First-principles data

Calculations on tetragonal Ca2CuAl7 (space group P4mm, tetragonal) with SG4 yield a formation energy from the elements of -0.23 eV per atom.
Calculations on CuAu-ordered GaAlAs2 with SCAN+rVV10 yield a volume of 22.6 Å³ per atom.
Calculations on orthorhombic TiV2C2 (space group Immm, orthorhombic) with r2SCAN+D3(BJ) yield a formation energy from the elements of -0.78 eV per atom.
Calculations on tetragonal KMg4SbBi2 (space group P4/mmm, tetragonal) (+0.8% uniaxial strain along [001]) with PBEsol+D3(BJ) yield a calculated smallest direct gap of 0.533 eV.
Calculations on hexagonal Ti6SeO5 (space group P-62m, hexagonal) (+2% biaxial strain in the (10-10) plane, other dimensions held) with CHGNet 0.3.0 (machine-learned potential) yield a ΔE vs. the undeformed cell of 9.688 meV per atom and a mean biaxial stress (tension positive) of 6.147 GPa.
Calculations on rhombohedral BaZnO2 (space group R-3m, rhombohedral) (at 1 GPa) with PET-OMAD-S (machine-learned potential) yield a volume of 21.5 Å³ per atom. As measured, BaZnO2 (P3121) at ambient pressure has a volume of 17.00 Å³/atom (diffraction).
Calculations on monoclinic CsSnF2Br (space group Cm, monoclinic) with PBEsol yield a formation energy from the elements of -2.10 eV per atom.
Calculations on ZnTe (space group F-43m) (+4.5% shear strain between [001] and [110]) with LDA yield a minimum optical phonon frequency ω_min at the Γ point (imaginary modes negative) of 185.7 cm-1.
With vdW-DF-cx, we obtain for rhombohedral Zr3N2 (space group R-3m, rhombohedral) (at 3 GPa) (remark: doubtful: the average over energy may be far from the value at the Fermi level itself, and can even change the other way) an average DOS within approximately ±0.2 eV of the Fermi level of 0.512 states/eV per atom.
With r²SCAN, we obtain for tetragonal RbCsSe (space group P4/nmm, tetragonal) a formation energy from the elements of -1.19 eV per atom.
With LDA, we obtain for T′-La2CuO4 (space group I4/mmm, tetragonal) (+3% biaxial strain in the (110) plane, other dimensions held) an average DOS within approximately ±0.2 eV of the Fermi level of 0.148 states/eV per atom, a ΔE vs. the undeformed cell of 25.53 meV per atom and a mean biaxial stress (tension positive) of 9.208 GPa.
Calculations on Y3AuCu2 (space group P4/mmm) with PET-MAD-S 1.6 (machine-learned potential) yield a formation energy from the elements of -0.46 eV per atom.
With rigid-ion Morse (force field), we obtain for monoclinic Mg2ZrTi3O10 (space group Cm, monoclinic) a Voigt–Reuss–Hill shear modulus of 72.17 GPa, a modulus of elasticity (Hill average) of 188.6 GPa, a highest Γ-point phonon frequency of the simulation cell of 1102 cm-1, a ΔE_mix vs. Cmcm MgTi2O5 and Cmcm MgZr2O5 of 32.70 meV per atom, a ν_VRH of 0.307 and an aggregate compressional wave velocity VP of 8.287 km s⁻¹.
Calculations on monoclinic Li2SrI4 (space group C2/m, monoclinic) with LC-ωPBE yield a Debye characteristic temperature from elastic data of 113.6 K.
Calculations on orthorhombic CaAgZn2Al (space group Imm2, orthorhombic) (on the lattice of SrAgZn2Al) with HSE06 yield an average DOS within approximately ±0.2 eV of the Fermi level of 0.413 states/eV per atom.
With PBEsol, we obtain for trigonal Mg2EuAs2 (space group P-3m1, trigonal) an electron spin polarization in an energy window around EF of 98.54 % and a maximum local spin moment of 6.817 Bohr magnetons.
With SCAN, we obtain for orthorhombic NbRu4Al3 (space group Pmmm, orthorhombic) a formation energy from the elements of -0.76 eV per atom.
Calculations on trigonal SnGeSi (space group P3m1, trigonal) (+2% biaxial strain in the (0001) plane) with GFN1-xTB (tight binding) (remark: without LO-TO splitting) yield a highest optical phonon frequency at Γ of 435 cm-1.
With PBEsol, we obtain for tetragonal BeHg4Se5 (space group I-4, tetragonal) a formation energy from the elements of -0.31 eV per atom.
With MGGAC, we obtain for tetragonal MgSn2S2Se (space group I4/mmm, tetragonal) (on the lattice of MgPb2S2Se) an absorption edge at α = 10 μm⁻¹ of 1.970 eV, a reflectivity at 589 nm of 39.21 %, an optical constant n at 589 nm of 4.218, an optical constant k at λ = 589 nm of 0.726, an optical constant n at 193 nm of 1.671 and an optical constant k at λ = 193 nm of 1.617.
With r2SCAN+D3(BJ), we obtain for B2Cl3I3 (space group Pm) a minimum optical phonon frequency ω_min at the Γ point (imaginary modes negative) of 21.12 cm-1.
Calculations on orthorhombic TaMoCN (space group Imm2, orthorhombic) with MACE-MPA-0 (machine-learned potential) yield a Voigt–Reuss–Hill shear modulus of 139.9 GPa, a modulus of elasticity (Hill average) of 372.6 GPa, a ν_VRH of 0.332, an aggregate compressional wave velocity VP of 6.854 km s⁻¹, a polycrystalline shear wave velocity of 3.440 km s⁻¹ and a Debye characteristic temperature from elastic data of 522.3 K.
Calculations on orthorhombic MoCu3 (space group Pmmm, orthorhombic) with PBEsol yield an average vF of 3.763 10⁵ m/s, a direction-averaged Drude plasma frequency of 5.751 eV and a product of resistivity and electron mean free path, averaged over directions of 8.202 10⁻¹⁶ Ω m².
With r²SCAN, we obtain for orthorhombic Si4C3Ge (space group Pmm2, orthorhombic) (-1% biaxial strain in the (001) plane) (remark: without LO-TO splitting) a highest optical phonon frequency at Γ of 806 cm-1.
Calculations on chalcopyrite CuGaS2 (space group I-42d) with HSE06 yield a highest Γ-point phonon frequency of the simulation cell of 364.0 cm-1.
With r2SCAN+D3(BJ), we obtain for hexagonal AgAuAl2O4 (space group P-6m2, hexagonal) (+1% uniaxial strain along [0001]) a volume of 11.0 Å³ per atom.
With rMS-RPBEl, we obtain for WMoPt2 (space group I4/mmm) an average DOS within approximately ±0.2 eV of the Fermi level of 0.722 states/eV per atom and an average vF of 3.950 10⁵ m/s.
Calculations on orthorhombic Ca2Al2Se5 (space group Ima2, orthorhombic) with PBEsol yield a Voigt–Reuss–Hill shear modulus of 20.15 GPa, a modulus of elasticity (Hill average) of 53.52 GPa, a ν_VRH of 0.328, an aggregate compressional wave velocity VP of 4.401 km s⁻¹ and a polycrystalline shear wave velocity of 2.226 km s⁻¹.
Calculations on cubic Ti2NbAu (space group Fm-3m, cubic) with HISS+SOC yield a calculated energy band gap of 0.00 eV.
Calculations on C40 CrSi2 (space group P6_222, hexagonal) (-2% biaxial strain in the (0001) plane) with DD-r2SCANH yield a calculated energy band gap of 0.89 eV. In the lab, unstrained CrSi2 (C40, P6222) shows a band gap of 0.35 eV (single crystal).
With MEAM (force field), we obtain for B2 PdCu (space group Pm-3m, cubic) (-0.5% biaxial strain in the (111) plane) (remark: without LO-TO splitting) a highest optical phonon frequency at Γ of 182 cm-1.
Calculations on Sr2Au3Ge (space group R-3m) with PBEsol yield an average DOS within approximately ±0.2 eV of the Fermi level of 0.409 states/eV per atom.